Calculated properties

Q: What does optB88-vdW give for CsN3 [R-3m]?
A: The calculated smallest direct gap is 3.988 eV.

Q: What does HSE06 hybrid DFT give for Sn2Ge2Se3Te [Pm, monoclinic] (+3% uniaxial strain along [010])?
A: The calculated smallest direct gap is 0.984 eV.

Q: What does r2SCAN+D3(BJ) give for YAuSTe [R-3m] (remark: doubtful: the gap is so narrow that the bands may be crossed or inverted)?
A: The calculated smallest direct gap is 0.135 eV.

Task: estimate the evGW@r2SCAN result for AsTeS2 [P1, triclinic].
Answer: calculated smallest direct gap 1.444 eV

Q: What does DFT (PBEsol) give for TaIrGe [F-43m] (-2% biaxial strain in the (110) plane)?
A: The calculated smallest direct gap is 1.449 eV.

Q: What does HSE06 hybrid DFT give for Cs2SrGe2Se2S2 [C2/m]?
A: The calculated smallest direct gap is 1.433 eV.

Task: estimate the B3LYP result for MgPb3SnTe5 [R3m, rhombohedral].
Answer: calculated smallest direct gap 1.540 eV

Task: estimate the HSE06 hybrid DFT result for Cd2BaP2 [I4/mmm, tetragonal].
Answer: calculated smallest direct gap 0.974 eV
In experiments on Cd2BaP2 (P-3m1), the band gap is 1.46 eV (powder, photoluminescence).